First-principles data

Q: What does MS1 give for P (Pa-3, No. 205) (P = 1.5 GPa)?
A: The calculated bandgap is 0.00 eV.
Experimentally, P (black phosphorus (orthorhombic), Cmce) at ambient pressure has a band gap of 0.33 eV (4.4 K, scanning tunneling spectroscopy).